Calculated properties

PBE0@PBE run on trigonal Cd2SSe [No. 156], (11-20) surface plane, 6.3 Å thick film finished: E_vac − E_VBM = 6.92 eV
r2SCAN+D3(BJ) run on MgSiO3, (100) film, film thickness ~12 Å, plane indexed on the ordered lattice, S replacing the outermost O atoms finished: E_vac − E_VBM = 6.13 eV
DFT (LDA) run on monoclinic ScAlO3 (scandium aluminum oxide) [No. 12], (100) surface plane, 10.6 Å thick film finished: E_vac − E_VBM = 7.67 eV
HSE06@PBE run on alpha-GeSe, sheet, 3 monolayers finished: E_vac − E_VBM = 4.82 eV [measured: GeSe (orthorhombic (GeS-type, Pnma)): ionisation energy = 5.47 eV (photoemission)]
DFT (LDA) run on La2GaAlO6 [R-3], (11-20) surface, 8.1 Å film finished: E_vac − E_VBM = 6.51 eV
DFT-PBEsol run on MoW2Te6, sheet finished: E_vac − E_VBM = 4.82 eV
DFT-PBE run on trigonal Cd2HgS2Se [No. 156], (11-20) surface plane, 6.4 Å thick film finished: E_vac − E_VBM = 5.72 eV
HSE06@PBE run on tetragonal InGaTe5 (indium gallium telluride) [No. 82], (100) surface plane, 11.9 Å thick film finished: E_vac − E_VBM = 5.78 eV